First-principles data

Formula	Symmetry	Theory	V/N [Å³/atom]	lab value
Sr3Cu4Ge4	Immm	r²SCAN	20.2	-
GeSeS	P21/c	r²SCAN	27.6	-
Ca6 Co3 O12 Ru1	R32, #155	r2SCAN+U	11.3	-
Al2 S1 Si1	I-42d, #122	r2SCAN+rVV10	21.5	-
DyFeAl4	P21/m	r²SCAN	17.3	-
Ag5 Au4 Li1	P-1, #2	r²SCAN	17.0	-
Fe5 O8 Si1	R3m, #160	r2SCAN+U	10.4	-
Ca1 Mg5	P-62m, #189	r²SCAN	25.5	-
Co1 O5 Ti2	Cmcm, #63	r2SCAN+U	11.5	-
Ir1 Si2	Fm-3m, #225	r²SCAN	15.2	-
2H-AgAlO2	-	r2SCAN+rVV10	10.9	volume 11.09 Å³/atom (diffraction)
Ba1 Cu3 O4	Cmmm, #65	r²SCAN	14.9	volume 14.80 Å³/atom (diffraction)